Simulation summary

- ordered Sn₀.₂₅Ge₀.₇₅Te in Cm: PBEsol ΔHf -0.1 eV atom⁻¹
- ordered In₀.₂₅Ga₀.₇₅Se₀.₂₅S₀.₇₅ in P3m1, biaxially strained by +0.8% in the (0001) plane: HSE06@PBE computed minimum direct band gap 1.725 eV
- beta-SiC: MS2 mean atomic volume 10 Å³/atom; vs measured: volume = 10.35 Å³/atom (diffraction)
- Fe2PtPd in Cmmm: SevenNet-0 (machine-learned potential) ΔHf -0.2 eV atom⁻¹